DFT results

revPBE run on PtSe2 (P-3m1) (remark: it relaxed far from the starting structure) finished: cell length a = 3.771 Å, c-axis length = 8.731 Å [measured: a = 3.732, c = 5.072 Å (CdI2 type)]
GGA-PBEsol run on PbSiO3 (No. 13) finished: cell length a = 11.202 Å, lattice constant b = 7.046 Å, c-axis length = 12.988 Å, unit-cell angle β = 119.46 deg [measured: a = 11.195, b = 7.037 Å (single crystal, single-crystal X-ray diffraction, on the paper's own axes)]
r2SCAN0 run on CsSmCdSe3 (No. 63) finished: cell length a = 4.331 Å, lattice constant b = 16.084 Å, c-axis length = 11.307 Å [measured: a = 4.3, b = 15.779, c = 11.201 Å (153 K, diffraction, on the paper's own axes)]
r2SCAN+rVV10 run on P-phase NaNbO3 (Pbcm) finished: cell length a = 5.480 Å, lattice constant b = 5.555 Å, c-axis length = 15.412 Å [measured: a = 3.898 Å (perovskite, on the paper's own axes)]
r2SCAN+rVV10 run on Heusler Ni2ZrAl finished: cell length a = 6.068 Å [measured: a = 6.12 Å]
revPBE+D3 run on YGa (No. 63) finished: cell length a = 4.274 Å, lattice constant b = 10.771 Å, c-axis length = 4.016 Å [measured: a = 4.302, b = 10.86, c = 4.073 Å (diffraction, on the paper's own axes)]
r2SCAN+rVV10 run on α-WB (No. 141) finished: cell length a = 3.124 Å, c-axis length = 16.860 Å [measured: a = 3.115, c = 16.92 Å (α-MoB type, tetragonal)]
r2SCAN+D3 run on MgNi3C (No. 221) finished: cell length a = 3.765 Å [measured: a = 3.811 Å (cubic antiperovskite)]
r2SCANh run on pyrite FeS2 (No. 205) finished: cell length a = 5.415 Å [measured: a = 5.418 Å (pyrite)]
r2SCAN meta-GGA run on AuCd-type MoPt finished: cell length a = 4.484 Å, lattice constant b = 2.737 Å, c-axis length = 4.958 Å [measured: a = 4.475, b = 2.729, c = 4.914 Å (on the paper's own axes)]
SCAN run on corundum-type Ti2O3 (R-3c) finished: cell length a = 5.090 Å, c-axis length = 13.715 Å [measured: a = 5.16, c = 13.57 Å]
HSE06 hybrid DFT run on CdI2-type MgI2 (No. 164) finished: cell length a = 4.176 Å, c-axis length = 7.612 Å [measured: a = 4.14 Å (CdI2 type)]
DFT-LDA run on Zr5Ge3 (P63/mcm) finished: cell length a = 7.955 Å, c-axis length = 5.506 Å [measured: a = 7.99 Å]
DFT-LDA run on TlGaTe2 (No. 140) finished: cell length a = 8.237 Å, c-axis length = 6.685 Å [measured: a = 8.429 Å]
revTPSS run on ScRh3 (Pm-3m) finished: cell length a = 3.878 Å [measured: a = 3.903 Å (polycrystal)]
HSE06+D3 run on rhombohedral CsGeBr3 (No. 160) finished: cell length a = 7.782 Å, c-axis length = 9.767 Å [measured: a = 7.905, c = 9.976 Å (powder X-ray diffraction)]
r2SCAN meta-GGA run on monoclinic NiP2 finished: cell length a = 6.479 Å, lattice constant b = 5.572 Å, c-axis length = 5.593 Å, unit-cell angle β = 119.14 deg [measured: a = 6.374, b = 5.616, c = 5.629 Å (single crystal, 100 K, single-crystal X-ray diffraction, on the paper's own axes)]
RPBE run on CsBi3Se5 (No. 62) finished: cell length a = 23.932 Å, lattice constant b = 4.289 Å, c-axis length = 12.754 Å [measured: a = 22.74, b = 4.171, c = 12.472 Å (293 K, diffraction, on the paper's own axes)]
r2SCAN+D3 run on eta-AuSn4 (Ccce) finished: cell length a = 6.533 Å, lattice constant b = 11.772 Å, c-axis length = 6.493 Å [measured: a = 6.516 Å (298 K, Bond X-ray diffractometry, on the paper's own axes)]
HSE06 hybrid DFT run on Sb2O5 (No. 15) finished: cell length a = 12.677 Å, lattice constant b = 4.800 Å, c-axis length = 5.439 Å, unit-cell angle β = 103.69 deg [measured: a = 12.65, b = 4.78, c = 5.42 Å (powder, X-ray diffraction, on the paper's own axes)]
revPBE run on Rb3Sb2Br9 (No. 164) finished: cell length a = 8.314 Å, c-axis length = 10.187 Å [measured: a = 7.939, c = 9.718 Å (diffraction)]
r2SCAN+D4 run on rhombohedral CsGeI3 finished: cell length a = 8.386 Å, c-axis length = 10.688 Å [measured: a = 8.358, c = 10.61 Å (293 K, diffraction)]
r2SCAN+D4 run on SmCrO3 (No. 62) finished: cell length a = 5.511 Å, lattice constant b = 7.621 Å, c-axis length = 5.333 Å [measured: a = 5.501, b = 7.645, c = 5.368 Å (polycrystal, 295 K, powder X-ray diffraction, on the paper's own axes)]
revPBE+D3 run on orthorhombic CaTa2O6 finished: cell length a = 11.117 Å, lattice constant b = 7.527 Å, c-axis length = 5.370 Å [measured: a = 11.068, b = 7.505, c = 5.378 Å (diffraction, on the paper's own axes)]